O8Ti3W (space group Immm) by PET-OMat-S (machine-learned potential) => volume 11.1 Å³ per atom
Ga3Sn2 (space group R-3m) by PBEsol => volume 22.1 Å³ per atom
C3GeSi6 (space group R3m) by r2SCAN+rVV10 => volume 14.2 Å³ per atom
AgAuBa2In (space group Imm2) by PET-MAD-S 1.6 (machine-learned potential) => volume 31.1 Å³ per atom
ZrTaMo2S8 (space group Pmm2), +2% biaxial strain in the (010) plane by GFN1-xTB (tight binding) (remark: doubtful: it relaxed to a cell whose proportions differ from the given one's by over 8%) => volume 18.8 Å³ per atom
AgBi2F8 (space group C2/m), at p = 5 GPa by r2SCAN => volume 12.5 Å³ per atom
hexagonal perovskite barium nickel trioxide, -2% (0001) biaxial strain by r2SCAN => volume 12.8 Å³ per atom [expt.: unstrained BaNiO3 (P63/mmc): volume 13.20 Å³/atom (diffraction)]
GaMg4Sn5 (space group P4/mmm), [110] axis strained uniaxially by +3% by r2SCAN+rVV10 => volume 23.2 Å³ per atom